Simulation summary

[GGA-PBEsol] Al2CuIr (space group P6_3mc): cell volume per atom = 14 Å³ per atom
[SevenNet-0+D3(BJ) (machine-learned potential)] TiO2 (space group Pca2_1), at 6 GPa: cell volume per atom = 10 Å³ per atom [experimental value: TiO2 (P42/mnm) at ambient pressure: volume = 10.39 Å³/atom (300 K, diffraction)]